Simulation summary

crystal & space group & method & result & observed \\
\hline
Bi2Te3 & Immm & HSE06 & calculated smallest direct gap 0.24 eV & Bi2Te3 (R-3m): smallest direct gap = 0.18 eV \\
AuHf2O5 & P21/c & r2SCAN+U & calculated smallest direct gap 1.39 eV & - \\
Bi3 Ga1 Se6 & C2/m & r2SCAN+rVV10 & calculated smallest direct gap 1.30 eV & - \\
thiospinel CoRh2S4 & - & HSE06 & calculated smallest direct gap 1.56 eV & - \\
As1 Ca1 Li1 & P4/nmm & r2SCAN & calculated smallest direct gap 1.47 eV & - \\
Ba4 Cs2 Fe4 O17 Sn3 & R32 & HSE06 & calculated smallest direct gap 2.63 eV; calculated density 5.45 g cm⁻³; energy above the convex hull of competing phases 43 meV/atom & - \\
BeAl2O4 & Fd-3m & HSE06 & calculated smallest direct gap 8.65 eV & BeAl2O4 (Pnma): band gap = 9.0 eV (single crystal, 300 K, estimate from VUV reflection and luminescence excitation spectra) \\
Ge1 S3 & C2 & r2SCAN+rVV10 & calculated smallest direct gap 2.30 eV & - \\
N4 Ni1 W1 Zr1 & Pnma & r2SCAN & calculated smallest direct gap 1.54 eV & - \\
C7HN & Pnma & HSE06 & calculated smallest direct gap 0.38 eV & - \\
Cu2 F10 Na4 Ni1 & P-1 & HSE06 & calculated smallest direct gap 4.25 eV & - \\
Bi2UO6 & Immm & HSE06 & calculated smallest direct gap 2.29 eV & - \\